First-principles data

When Y4Sc3InN8 (space group P2/m) (+1% uniaxial strain along [001]) is calculated with PBEsol, the lattice constant a is 5.718 Å, the lattice constant b is 3.319 Å, the lattice constant c is 11.10 Å, the density is 5.732 g/cm³, the mean distance to the nearest neighbour is 2.314 Å and the shortest distance from N to its first shell of neighbours is 2.268 Å.

When Mo4S2Se3Te3 (space group P3m1, no. 156) is calculated with PBE+D3(BJ), the lattice constant a is 3.324 Å, the lattice constant c is 25.87 Å, the density is 7.163 g/cm³ and the mean distance to the nearest neighbour is 2.539 Å.

When NaNdO2 (space group I41/amd) is calculated with PBE, the lattice constant a is 4.769 Å, the lattice constant c is 10.89 Å, the density is 5.341 g/cm³ and the mean distance to the nearest neighbour is 2.380 Å. As measured, it has a = 4.741, c = 10.862 Å (tetragonal α-LiFeO2 structure).

When BaSrZr2O6 (space group Pmm2, no. 25) (-1.5% isotropic strain within the (001) plane) is calculated with r²SCAN, the lattice constant a is 4.113 Å, the lattice constant b is 8.224 Å, the lattice constant c is 4.229 Å, the density is 5.844 g/cm³, the mean distance to the nearest neighbour is 2.204 Å and the shortest distance from O to its first shell of neighbours is 2.038 Å.

We ran PBEsol on SrNiOTe (space group Cmcm, no. 63) and found that its lattice constant a is 4.447 Å, its lattice constant b is 19.22 Å, its lattice constant c is 3.861 Å, its density is 5.835 g/cm³ and its mean distance to the nearest neighbour is 2.223 Å.

When rhombohedral Sb (space group R-3m) is calculated with PBEsol, the lattice constant a is 4.323 Å, the lattice constant c is 11.04 Å, the density is 6.787 g/cm³ and the mean distance to the nearest neighbour is 2.926 Å. In the lab, it shows a = 4.307, c = 11.273 Å (A7, 299 K) and a density of 6.69 g/cm³ (300 K).

When Hf2Ta3V2C7 (space group R3m, no. 160) (-1.2% isotropic strain within the (0001) plane) is calculated with PBEsol, the lattice constant a is 3.091 Å, the lattice constant c is 53.34 Å, the density is 12.25 g/cm³, the mean distance to the nearest neighbour is 2.170 Å, the shortest distance from Hf to its first shell of neighbours is 2.235 Å and the longest distance from Hf to its first shell of neighbours is 2.272 Å.

We ran PBEsol on ordered Zr0.125Ti0.875N (space group P2/m, no. 10) ([001] axis strained uniaxially by +3.6%) and found that its lattice constant a is 5.176 Å, its lattice constant b is 2.975 Å, its lattice constant c is 10.34 Å, its density is 5.707 g/cm³, its mean distance to the nearest neighbour is 2.107 Å and its shortest distance from N to its first shell of neighbours is 2.074 Å.

When RuFe2Ni (space group P4/mmm, no. 123) is calculated with PBE, the lattice constant a is 2.977 Å, the lattice constant c is 5.563 Å, the density is 9.142 g/cm³ and the mean distance to the nearest neighbour is 2.506 Å.

We ran PBE on BaPbOS (space group R3m, no. 160) ([0001] axis strained uniaxially by +2%) and found that its lattice constant a is 4.099 Å, its lattice constant c is 20.88 Å, its density is 6.439 g/cm³, its mean distance to the nearest neighbour is 2.764 Å, its shortest distance from Pb to its first shell of neighbours is 2.878 Å and its longest distance from Pb to its first shell of neighbours is 2.981 Å.

We ran r²SCAN on ordered Sc0.5In0.5N (space group Amm2, no. 38) and found that its lattice constant a is 4.591 Å, its lattice constant b is 4.592 Å, its lattice constant c is 13.78 Å, its density is 6.440 g/cm³ and its mean distance to the nearest neighbour is 2.262 Å.

When Ti2Sn3S10 (space group C2/m, no. 12) ([010] axis strained uniaxially by +1.5%) is calculated with PBE+D3(BJ), the lattice constant a is 21.43 Å, the lattice constant b is 3.612 Å, the lattice constant c is 8.527 Å, the density is 4.046 g/cm³, the mean distance to the nearest neighbour is 2.477 Å and the shortest distance from S to its first shell of neighbours is 2.320 Å.

We ran PBE on spinel LiTi2O4 (space group Fd-3m, no. 227) and found that its lattice constant a is 8.440 Å, its density is 3.683 g/cm³, its mean distance to the nearest neighbour is 2.010 Å, its shortest distance from O to its first shell of neighbours is 2.010 Å and its longest distance from O to its first shell of neighbours is 2.011 Å. Experiment gives it a = 8.391 Å (diffraction).

When KMoS2 (space group P-1, no. 2) ([100] axis strained uniaxially by -1%) is calculated with PBEsol, the lattice constant a is 6.688 Å, the lattice constant b is 6.880 Å, the lattice constant c is 7.491 Å, the density is 4.374 g/cm³, the mean distance to the nearest neighbour is 2.540 Å and the shortest distance from S to its first shell of neighbours is 2.359 Å.

We ran PBEsol on Ni3Sn2Sb2 (space group Cm, no. 8) and found that its lattice constant a is 12.12 Å, its lattice constant b is 4.032 Å, its lattice constant c is 5.247 Å, its density is 8.769 g/cm³, its mean distance to the nearest neighbour is 2.570 Å and its β of the conventional cell is 104.0 °.

We ran PBEsol on K2MnF4 (space group I4/mmm) (+0.75% uniaxial strain along [110]) and found that its lattice constant a is 4.184 Å, its lattice constant c is 13.09 Å, its density is 3.031 g/cm³, its mean distance to the nearest neighbour is 2.225 Å, its shortest distance from Mn to its first shell of neighbours is 2.092 Å and its longest distance from Mn to its first shell of neighbours is 2.093 Å. Experiment gives unstrained K2MnF4 (K2NiF4 type, I4/mmm) a density of 3 g/cm³ (pycnometry). Experiment gives unstrained K2MnF4 (K2NiF4 type, tetragonal, I4/mmm) a = 4.171, c = 13.259 Å (single crystal, 300 K, neutron diffraction).